Calculations on tetragonal Hf₂TiGe₂(100) surface (space group P4/mbm) (10.3 Å film) with r2SCAN meta-GGA yield a density of states within about 0.2 eV of the Fermi level of 0.918 states/eV per atom. With DFT (PBEsol), we obtain for a Cu_Ga (q = 0) center in tetragonal CuHg₂GaSe₄ (space group I4̄2m) (32-atom cell) (remark: doubtful: the moment doesn't fit the electron count, so bands are partly filled on this k-mesh) a computed gap between filled and empty levels of 0.000 eV. With r2SCAN meta-GGA, we obtain for monoclinic LaCoN₃ (space group C2/m) a volume of 15.7 Å³ per atom. With optPBE-vdW, we obtain for tetragonal U₂Co₂Sn (space group P4/mbm) a density of states within about 0.2 eV of the Fermi level of 1.909 states/eV per atom, a spin polarisation near the Fermi level of 61.39 % and a largest spin moment on one atom of 0.999 μB. With r2SCAN+D3(BJ)-ATM, we obtain for rhombohedral BaPdAgZn (space group R3m) a volume of 24.4 Å³ per atom. Calculations on a V_Mg (q = 0) center (next to 4 S) in monoclinic Mg₂Zn₂S₃Se (space group Pm) (32-atom cell) with DFT (PBEsol) (remark: doubtful: the moment doesn't fit the electron count, so bands are partly filled on this k-mesh) yield a net spin moment of the cell of 1.426 μB and a largest spin moment on one atom of 0.168 μB. Calculations on triclinic CuV₂O₆ (space group P1̄) with HISS yield a largest spin moment on one atom of 0.785 μB. Experiment gives it an ordered moment of 0.72 μB (triclinic, for Cu, 0 K, powder neutron diffraction with NMR extrapolation). With PET-OMat-S (machine-learned potential), we obtain for a Ca_Hg center in trigonal HgTe (space group P3₂21) (1 in 12) a substitution energy of -2.41 eV. Calculations on a Cᵢ (q = 0) center in tetragonal ZrPd₂ (space group I4/mmm) (27-atom cell) with r2SCAN+SOC yield a density of states within about 0.4 eV of the Fermi level of 0.467 states/eV per atom. Calculations on rhombohedral CaC₆(101̄0) surface (space group R3̄m) (6.2 Å film) with r2SCAN meta-GGA yield a work function of 3.21 eV. With optB88-vdW, we obtain for MnNi5 (space group P-62m) (remark: doubtful: it includes the strain energy of another functional's geometry) an energy of formation of -0.04 eV per atom. With r2SCAN+SOC, we obtain for tetragonal Ag₈In(001) surface (space group I4/mmm) (6.2 Å film) (remark: doubtful) a density of states within about 0.2 eV of the Fermi level of 0.289 states/eV per atom. With HSE06 hybrid DFT, we obtain for a V_Ge (q = 0) center in monoclinic Sc₆Ge₂PS₃ (space group C2/m) (36-atom cell, from the pure elements) (remark: doubtful: it includes the strain energy of another functional's geometry) a defect formation energy of 2.18 eV. Calculations on orthorhombic BaAsF(001) surface (space group Cmcm) (4.3 Å film) with r2SCAN meta-GGA yield a mean distance to the nearest neighbour of 2.457 Å, a distance between the film's outermost nuclei of 2.147 Å and a shortest distance between two atoms of 2.290 Å. Calculations on trigonal ZrTaCSn(101̄0) surface (space group P3̄m1) (11.4 Å film) with r2SCAN meta-GGA yield a work function of 3.66 eV. Calculations on rhombohedral La₂Nb₂₅C₂₇ (space group R3̄m) (far pair) with r2SCAN meta-GGA yield a density of states within about 0.4 eV of the Fermi level of 0.346 states/eV per atom.